Computed values

We ran HSE on monoclinic Y$_{2}$O$_{3}$ (C2/m, No. 12) and found that its theoretical direct band gap is 5.82 eV and its theoretical E$_{gap}$ with SO coupling is 5.60 eV. Experiment gives Y2O3 (Ia-3) a band gap of 5.6 eV (approximate value).

When LuYO2(O2) (Cm) is calculated with r²SCAN, the theoretical direct band gap is 4.37 eV.

When alpha-UO$_{3}$ (P$\bar{3}$m1, No. 164) (spin polarization neglected) is calculated with HSE, the theoretical direct band gap is 3.41 eV and the ρ$_{calc}$ is 9.50 g/cm^3. Experiment gives UO3 (P21) a band gap of 2.17 eV (experimental value quoted from Idriss). Experiment gives UO3 (α, hexagonal, P-3m1) a density of 8.34 g/cm³ (X-ray).

When NaGe$_{3}$SbTe$_{5}$ (Cm, No. 8) is calculated with HSE, the theoretical direct band gap is 1.05 eV.

We ran HSE on chalcopyrite AgInS2 (I-42d) and found that its theoretical direct band gap is 1.48 eV. In the lab, it shows a band gap of 1.87 eV (tetragonal chalcopyrite).

We ran HSEsol on SrIn$_{2}$Se$_{4}$ (Fddd, No. 70) and found that its theoretical direct band gap is 2.51 eV, its theoretical E$_{gap}$ with SO coupling is 2.40 eV, its ρ$_{calc}$ is 5.25 g/cm^3 and its ΔE vs. competing phases is -49 meV/atom.

We ran HSE on Ta$_{2}$Ni$_{3}$S$_{8}$ (Pbam, No. 55) and found that its theoretical direct band gap is 1.18 eV.

When InSe$_{2}$ (P2$_{1}$/c, No. 14) is calculated with HSE, the theoretical direct band gap is 1.22 eV.